DFT results

DFT (PBE) predicts that tetragonal BaTiO3 (+0.5% uniaxial strain along [001]) has an elastic strain energy of 0.020 meV/atom and a stress along the uniaxial loading direction (positive for tension) of 0.278 GPa. DFT (PBE) gives ordered Zr0.5Ti0.5O2 (#65) (-2% biaxial strain in the (001) plane) a m_h* (harmonic average over directions) of 1.939 m₀, an elastic strain energy of 10.65 meV/atom and a mean in-plane normal stress in the tension-positive convention of -7.052 GPa. PBE+U gives iron tantalum fluoride (FeTaF6) (#132) an a-axis lattice constant of 4.902 angstrom and a lattice parameter c of 8.483 angstrom. DFT (PBE) predicts that strontium lead titanium oxide (SrPbTi2O6) (#63) has a mass density of 6.545 g cm⁻³, a nearest-neighbor distance averaged over all atoms of 2.122 angstrom, an a-axis lattice constant of 7.894 angstrom, a lattice parameter b of 7.920 angstrom, a lattice parameter c of 7.898 angstrom and a mean distance between the lead site and the 4 closest atoms of 2.698 angstrom. Experimentally, unstrained NbAs (I41md) has a = 3.45, c = 11.671 Å (single crystal, 295 K, single-crystal X-ray diffraction). Experimentally, unstrained NbAs (tetragonal, I41md) has a density of 7.93 g/cm³. DFT (PBEsol) predicts that niobium arsenide (NbAs) (#109) (-2% biaxial strain in the (110) plane) has an a-axis lattice constant of 3.420 angstrom, a lattice parameter c of 11.36 angstrom, a mass density of 8.390 g cm⁻³, a nearest-neighbor distance averaged over all atoms of 2.554 angstrom, a distance from niobium to the closest atom in its first coordination shell of 2.554 angstrom and a d_max from Nb to its first coordination shell of 2.618 angstrom. Experimentally, SiO2 (P3221) has a volume of 12.55 Å³/atom (diffraction). DFT (PBEsol) predicts that fluorite SiO2 has a V/N of 8 Å³/atom. r2SCAN meta-GGA gives ordered In0.5Ga0.25Al0.25N (#8) (remark: doubtful) an average electronic part of the relative permittivity of 6.195 and a zero-frequency electronic refractive index (directional average) of 2.489. BLYP predicts that ordered Sc0.5In0.5N (#156) has a calculated band-gap energy of 1.3 eV. Measurements on K2TaCl6 (Fm-3m) find a volume of 27.72 Å³/atom (293 K, diffraction). DFT (PBEsol) predicts that potassium tantalum chloride (K2TaCl6) (#225) has a V/N of 26 Å³/atom. DFT (PBEsol) predicts that Ti8Al4CN3 (#164) (-2% biaxial strain in the (0001) plane) has a V/N of 13 Å³/atom. GW (G0W0 from PBE) predicts that rubidium tantalum oxide (RbTaO3) (#160) has a calculated band-gap energy of 3.7 eV. MACE-MPA-0 (machine-learned potential) gives zinc tin nitride (ZnSnN2) (#160) (remark: without LO-TO splitting) a highest-frequency Γ mode without LO–TO splitting of 605 1/cm. DFT (PBEsol) predicts that BiPO4 (#63) has an electron effective mass of 0.53 m₀. r2SCAN+D3(BJ) predicts that HfVCSi (#160) (remark: doubtful: it includes the strain energy of another functional's geometry) has an E_f of -0.5 eV atom⁻¹. WC predicts that cesium copper aluminum iodide (Cs2CuAlI6) (#225) (remark: doubtful) has an electronic DOS in a window of about ±0.2 eV centered on the Fermi energy of 0.122 states/eV per atom. DFT (PBE) predicts that CoPt2NiSi4 (Pm) has an electronic DOS in a window of about ±0.2 eV centered on the Fermi energy of 0.287 states/eV per atom. PBEsol+D3(BJ) predicts that CaZn2P2 (P-3m1) (-1% biaxial strain in the (0001) plane) has an electron effective mass of 0.33 m₀. DFT (PBE) gives ordered In0.25Ga0.75As0.5Sb0.5 (#156) (+2.4% biaxial strain in the (0001) plane, other dimensions held) a nearest-neighbor distance averaged over all atoms of 2.636 angstrom, a distance from gallium to the closest atom in its first coordination shell of 2.530 angstrom and a d_max from Ga to its first coordination shell of 2.725 angstrom. rev-vdW-DF2 predicts that ordered Ga0.5Al0.5As0.5Sb0.5 (#160) has a V/N of 27 Å³/atom. DFT (PBE) predicts that silver gallium silicide (AgGaSi) (#216) has an aggregate Young's modulus Y (VRH) of 10.45 GPa and a Poisson's ratio (Voigt–Reuss–Hill average) of 0.475. r2SCANh gives AgCuCl2 (R-3m) (remark: doubtful: the step to a band edge, which was taken from another method's bands, may not hold here) a calculated band-gap energy of 1.5 eV. DFT (PBE) gives ordered AlSb0.5P0.5 (#166) an E_f of -0.1 eV atom⁻¹. Measurements on LaTaO4 (Cmc21) find a volume of 13.72 Å³/atom (diffraction). DFT (PBE) predicts that lanthanum tantalum oxide (LaTaO4) (#115) has a V/N of 13 Å³/atom. LAK gives rhombohedral In2O3 (+3.6% biaxial strain in the (0001) plane) (remark: doubtful) a m_h* (harmonic average over directions) of 2.617 m₀. PET-OMat-S (machine-learned potential) gives Al6P5As (#156) a stiffness matrix element C44 of 38.22 GPa, a Poisson's ratio (Voigt–Reuss–Hill average) of 0.259, a hardness (Vickers, empirical estimate) of 6.817 GPa, a polycrystalline longitudinal sound velocity of 7.390 km s⁻¹, a shear sound speed (polycrystalline) of 4.212 km s⁻¹ and a θ_D^el of 502.8 K. SevenNet-l3i5 (machine-learned potential) gives SrTiI2 (P-3m1) (remark: without LO-TO splitting) a highest-frequency Γ mode without LO–TO splitting of 122 1/cm. GLLB-SC gives SnGe5Te6 (#6) a calculated direct band gap of 0.476 eV. Experimentally, NiBr2 (R-3m) has a band gap of 3.5 eV (single crystal, 100 K, photoconductivity). DFT-LDA gives nickel bromide (NiBr2) (#166) (remark: doubtful: the gap is so narrow that the bands may be crossed or inverted) a calculated band-gap energy of 0.1 eV. r2SCAN+rVV10 gives AuHg3O2 (Pmma) an electronic DOS in a window of about ±0.4 eV centered on the Fermi energy of 0.326 states/eV per atom. r2SCAN meta-GGA predicts that PdNi intermetallic (#164) has a magnetic moment of 0.5 μB/atom. DFT (PBE) predicts that B2 W0.5Mo0.5 has a bulk modulus B_0 of 283 GPa. DFT (PBEsol) predicts that Co3Fe (Pm-3m) (remark: doubtful) has a spin polarization around the Fermi energy of -63.67 %.